Within DFT (LDA), Nb<sub>5</sub>Si<sub>3</sub> (niobium silicide) [#140] is found to have a volume of 15.5 Å³/atom. In the lab, it shows a volume of 15.91 Å³/atom (diffraction).
FrSbPo<sub>2</sub> [#166] was studied in r2SCAN+rVV10, where its computed band gap equals 0.28 eV.
Within diffusion Monte Carlo on cohesion (with LDA's fixed nodes, against r2SCAN), CaMg2N2 [P-3m1] is found to have a correction by diffusion Monte Carlo to the cohesive energy of -0.13 eV per atom.
Within DFT (r2SCAN), CaPt(CN)2 [P21/m] is found to have a density of 4.61 g/cm³, an energy above competing phases of 281 meV/atom and a cohesive energy of 5.83 eV/atom.